Computed values

rhombohedral PbGe₃ (space group No. 160), lattice fixed to that of SnGe₃ by HISS → calculated band gap 0.0 eV
CaCu2 (space group Imma) by MACE-MPA-0 (machine-learned potential) → volume 19 Å³ per atom
hexagonal La₂Ni₂GeP (space group No. 187) by DFT-PBEsol → energy of formation -1.0 eV per atom
rhombohedral Li₂B (space group No. 166) by r2SCAN+D3(BJ) → volume 14 Å³ per atom
Zr2TaC2N (space group I4/mmm) by MACE-MPA-0 (machine-learned potential) → energy of formation -1.0 eV per atom
monoclinic ScBiSe₃ (space group No. 11) by TASK → hole mass (harmonic mean over directions) 0.545 m_e
hexagonal NiGe (space group No. 194) by PET-OMat-S (machine-learned potential) (remark: without LO-TO splitting) → top optical phonon 303 cm⁻¹
tialite (Al₂TiO₅), under uniaxial strain of -1% in the [001] direction by DFT-r2SCAN → energy relative to the unstrained cell 0.785 meV/atom, uniaxial stress, positive in tension -2.512 GPa
orthorhombic Na₄Be₄As₃P (space group No. 44) by DFT-r2SCAN → density 2.908 g/cm³, mean distance to the nearest neighbour 2.472 Å, lattice constant a 3.780 Å, lattice constant b 17.70 Å, lattice constant c 6.548 Å, mean distance from P to its 3 nearest neighbours 2.150 Å
tetragonal RbKCa₂Sb₂ (space group No. 99) by evGW0@PBEsol → calculated smallest direct gap 2.479 eV
tetragonal PdSn₂ (space group No. 140) by DFT-PBEsol → volume 21 Å³ per atom [observed: PdSn2 (I41/acd): volume 21.37 Å³/atom (diffraction)]
tetragonal BaAu₂In₂ (space group No. 139) by SOGGA → energy of formation -0.5 eV per atom
rhombohedral V₂GaC (space group No. 160), lattice fixed to that of Ta₂GaC by DFT-PBEsol → resistivity at 300 K 39 μΩ cm
orthorhombic Sn₂GeSiO₈ (space group No. 65) by B1WC → calculated band gap 3.1 eV
orthorhombic K₂LiBi (space group No. 63) by DFT-PBEsol → bulk modulus 14 GPa
RuNi2Cu (space group P-6m2) by PET-OMat-S (machine-learned potential) → shear modulus (Hill average) 78.88 GPa, Young's modulus (Hill average) 208.3 GPa, elastic constant C11 308.0 GPa, elastic constant C12 143.6 GPa, elastic constant C13 130.8 GPa, elastic constant C33 311.8 GPa
orthorhombic ordered Ge₀.₂₅Si₀.₇₅O₂ (space group No. 47) by DFT (LDA) → energy of formation -2.8 eV per atom
triclinic Mg₄Hg₂Te₃S₃ (space group No. 1) by DFT-PBEsol (remark: doubtful) → static permittivity 11
monoclinic HfZrTiSe₆ (space group No. 8) by DFT (LDA) (remark: doubtful: it includes the strain energy of another functional's geometry) → energy of formation -1.2 eV per atom
tetragonal CaIrGa₃ (space group No. 107), lattice fixed to that of CaIrSn₃ by DFT-HSE06 (remark: doubtful: a control may not isolate what it is meant to, or may not be quite as described) → density of states within about 0.2 eV of the Fermi level 0.400 states/eV per atom
orthorhombic CsCoS₂ (space group No. 71) by DFT-PBEsol → longitudinal speed of sound in a polycrystal 2.902 km/s, transverse speed of sound in a polycrystal 1.436 km/s, elastic Debye temperature 162.5 K
orthorhombic LiYLuF₇ (space group No. 38) by PET-MAD-S 1.6+D3(BJ) (machine-learned potential) → volume 16 Å³ per atom
TiW3 (space group P4/nmm) by DFT-PBEsol → density 15.77 g/cm³, mean distance to the nearest neighbour 2.710 Å, lattice constant a 3.147 Å, lattice constant c 12.74 Å, mean distance from the W site to its first shell of neighbours 2.858 Å
rhombohedral VInO₂ (space group No. 166) by PBEsol+DMFT → largest lasting moment of a d shell in the paramagnet 1.902 μB, largest instantaneous moment of a d shell 2.137 μB